Simulation summary

| formula | symmetry | case | method | result | experiment |
|---|---|---|---|---|---|
| trigonal ZrSnPt<sub>3</sub>Se<sub>10</sub> (zirconium tin platinum selenide) | P3m1, #156 | P = 1.5 GPa | r2SCAN+D3(BJ) | lattice constant a 3.743 Å; lattice constant c 27.09 Å; density 8.005 g/cm³; mean distance to the nearest neighbour 2.578 Å | - |
| Zn4InHg3Al4 | I4mm | - | PET-OMAD-S (machine-learned potential) | volume 18.5 Å³ per atom | - |
| orthorhombic Cs<sub>2</sub>CaI<sub>3</sub>Cl | Immm, #71 | - | DFT-PBEsol | energy of formation -1.91 eV per atom | - |
| rutile IrO<sub>2</sub> | - | -1.5% [001] uniaxial strain | DFT-PBEsol | resistivity from phonons at 300 K (in the basal plane) 6.929 μΩ cm; resistivity from phonons at 300 K (along c) 11.88 μΩ cm; electron-phonon coupling constant λ 0.159; electrons' mean free path at 300 K 16.02 nm | unstrained IrO2 (rutile, P42/mnm): resistivity 28 μΩ cm (single crystal, in the basal plane, 300 K, resistivity), resistivity 49 μΩ cm (single crystal, along c, 300 K, resistivity) |